Calculated properties

| crystal | symmetry | system | method | remark | result | measured |
|---|---|---|---|---|---|---|
| AlN3Zr4 | P6_3/mmc | - | r²SCAN | - | unscreened plasma frequency ωp from the r²SCAN functional 2.58 eV; electrical resistivity of a square nanowire 8 nm wide at 300 K (r2SCAN) 79.5 μΩ-cm; r2SCAN electron-phonon resistivity at 77 K in the Ziman approximation 5.61 μΩ-cm; Drude momentum relaxation time at T = 300 K calculated with r²SCAN 11.5 fs; r2SCAN relative temperature coefficient of the electron-phonon resistivity, d(ln ρ)/dT, at 300 K 0.438 % per K; ratio of the largest to the smallest principal resistivity calculated with r2SCAN 1.15 | - |
| PtSeY2 | Cmcm | - | Boltzmann equation in r2SCAN | without scattering by electrons; metallic, and in good metals electrons carry most of the heat; the lattice part leaves out scattering by electrons, so may be too high | κph anisotropy ratio (max/min, 300 K, r2SCAN-BTE) 2.33; minimum over directions of the lattice thermal conductivity κl at 300 K from r2SCAN Boltzmann transport 2.33 W m-1 K-1; κl,avg at T = 300 K (r²SCAN) 4.3 W m-1 K-1 | - |
| FHfN | P2_1/c | - | r²SCAN | - | a-axis lattice thermal conductivity at 300 K (r2SCAN, phonon BTE) 3.56 W m-1 K-1; b-axis κl at T = 300 K obtained by solving the BTE with the r²SCAN functional 6.52 W m-1 K-1; lattice thermal conductivity κL in the c direction at 300 K from the phonon BTE with the r2SCAN functional 8.09 W m-1 K-1; phonon mean-free-path at a normalised accumulated thermal conductivity of 0.5 at 300 K (Peierls–Boltzmann equation, r²SCAN) 7.8 nm; average lattice thermal conductivity κL at 300 K without isotope scattering (Boltzmann transport equation, r2SCAN) 6.10 W m-1 K-1; four-phonon contribution to the total scattering rate of heat-carrying phonons at 300 K (BTE, r2SCAN) 9.1 % | - |
| Ge2N3Na | Cmc2_1 | - | HSE06 | - | calculated minimum direct band gap 4.13 eV | - |
| MnNiO6Pr2 double perovskite | - | - | r2SCAN+U | 4f moments left out | highest magnetic moment on any atom 2.74 μB; Js 0.50 T; energy by which FM order is favored over the best competing order 29 meV per magnetic atom | saturation moment per atom 0.548 μB (polycrystal, 5 K, magnetisation to 5 T) |
| Sc3TiN4 | R-3m | - | r²SCAN | - | ρ_calc 4.58 g/cc; energy relative to the most stable decomposition products 3 meV/atom; atomization energy per atom 6.61 eV/atom; Fermi-level density of states 0.17 per eV per atom | - |
| MgPt2Sn2 | Pmmn | - | r2SCAN+rVV10 | - | formation energy from the elements -0.64 eV/atom | - |
| GeLaO6Sb | P312 | - | r²SCAN | - | B0 154 GPa | - |
| LiLuO8W2 | P2/c | element: O, site: O2 | BSE on r2SCAN | - | redshift of the first oxygen K-edge peak from the conduction band onset by the Bethe-Salpeter equation 2.4 eV; linear dichroism at the O 1s absorption edge 3.20 Mb | - |
| BaSrAuN | Cmcm | - | r²SCAN | - | B0 46 GPa | - |
| Zr6P2N | P-62m | - | r²SCAN | - | median-to-maximum ratio of the plasma frequencies along the three principal axes 0.51; integrated solar absorptance A_sol of an optically flat surface 43 %; luminous transmittance in daylight (10 nm film) 20 %; quasi-static Q_LSPR (−ε1/ε2) at 633 nm 0.00; reflectivity at 633 nm 56 %; polarization contrast in reflectance at 633 nm 1 points | - |
| PTi2(101) slab | Pnma | - | r²SCAN | - | specific surface energy 2.02 J/m² | - |
| CuFe2O12V3 | P-1 | - | time-dependent r2SCAN | - | position of the main maximum of −Im(1/ε) in TD-DFT 23.2 eV | - |
| ordered GeTe0.75Se0.25 | R3m | - | AMSET without the carriers' screening of phonons (r2SCAN's bands fitted to HSE06's, with spin-orbit coupling) | - | polar optical phonon (POP) fraction of intrinsic electron scattering at 300 K 85 %; n-type power factor anisotropy at 300 K (AMSET, best-axis peak over worst-axis value at the same doping) 1.3; n-type PF_max at 300 K (AMSET, best axis) 16.7 μW/(cm K²); n-type electrical conductivity from AMSET at a carrier density of 10¹⁹ cm⁻³ and T = 300 K 252 S/cm; μn from AMSET at 300 K and 10¹⁹ electrons/cm³ 157 cm²/(V s) | - |
| ordered Mg0.75Zn0.25Te | P-43m | - | r2SCAN+rVV10 | without LO-TO splitting | ω_max(Γ) 279 cm-1 | - |
| B36CCa3Si9 | R3m | - | r2SCAN, for one domain at 0 K | - | absolute c-axis piezoelectric strain coefficient d33 0.0 pC/N | - |
| CrGeSbO6 | P42nm | - | r2SCAN+U | - | ρ_calc 6.15 g/cc; energy relative to the most stable decomposition products -1 meV/atom | - |
| Mg3O8Ta2 | I4_1/a | - | r²SCAN | - | high-frequency dielectric constant ε∞ 3.79; lowest zone-centre optical mode frequency 60 cm-1; maximum phonon frequency ω_max at Γ (with NAC) 891 cm-1 | - |
| alpha-germanium nitride | - | - | r²SCAN | - | r2SCAN Boltzmann-transport lattice thermal conductivity κl along the best-conducting direction at 300 K 59.23 W m-1 K-1 | - |
| Rb2Au3 | Immm | - | r²SCAN | - | hyperbolic window width ΔE 0.20 eV; C*ab 6; lightness index L* 70; color coordinate a* -6; b* value -2; lowest plasma energy ħω_p over all polarisations 2.13 eV | - |
| InSi3C3N | Pm | - | r²SCAN | - | formation energy from the elements -0.22 eV/atom | - |
| AgScSe2 | P-3m1 | - | r²SCAN | - | B0 69 GPa | - |
| InN2Ti3 | P6_3/mmc | - | r2SCAN with the coupling to phonons | - | Sommerfeld constant from r2SCAN with any spin-orbit coupling correction included 13.22 mJ/(mol K²) | - |
| barium squarate | I4/mcm | - | HSEsol | - | formation energy from the elements -1.25 eV/atom | - |